Computed values

Formula; Space group; Case; Method; Result; expt.
HfN; Immm, #71; -; DFT-PBE; "near-Fermi-level density of states (DOS, window half-width ≈ 0.4 eV) 0.304 states/eV per atom; intraband plasma frequency ωp (isotropic average) 9.151 eV; ρ × λ (directional average) 6.577 10⁻¹⁶ Ω m²"; HfN (Fm-3m): plasma energy 7.3 eV (film, 295 K, Drude-Lorentz fit to published optical spectra)
ZrNb3C4; R-3m, #166; substitutional P on the C site (P(C)) (next to 3 Nb and 3 Zr), doped with 25% phosphorus; DFT-PBEsol; near-Fermi-level density of states (DOS, window half-width ≈ 0.4 eV) 0.408 states/eV per atom; -
Sn4Ge2PbSi; Pm, #6; -; r2SCAN+rVV10; near-Fermi-level density of states (DOS, window half-width ≈ 0.4 eV) 0.180 states/eV per atom; -
TaTi3Si3Ge; Pmm2, #25; substitutional In on the Ge site (In(Ge)), on 1 of 4 sublattice sites; DFT-PBE; near-Fermi-level density of states (DOS, window half-width ≈ 0.4 eV) 0.612 states/eV per atom; -
Cr2GaC MAX phase; P63/mmc; neutral C vacancy, 32-atom cell; DFT-PBEsol; near-Fermi-level density of states (DOS, window half-width ≈ 0.4 eV) 0.809 states/eV per atom; -
ZrVS4; P-6m2, #187; substitutional As on the S site (As(S)) (next to 3 Zr), (0001)-oriented, in-plane biaxial strain of +1%, 1 of 16 sites doped; DFT-r2SCAN; "near-Fermi-level density of states (DOS, window half-width ≈ 0.4 eV) 0.410 states/eV per atom; spin polarisation in the vicinity of the Fermi level 9.80 %; net μ_spin per cell 4.762 μB; largest local magnetic moment (spin contribution) 1.101 μB"; -
Pt2Al3; P-3m1; neutral O interstitial, 30-atom cell; DFT-PBE; near-Fermi-level density of states (DOS, window half-width ≈ 0.4 eV) 0.207 states/eV per atom; -
MoGeSi; Pmn21; -; PBEsol+SOC; near-Fermi-level density of states (DOS, window half-width ≈ 0.4 eV) 0.132 states/eV per atom; -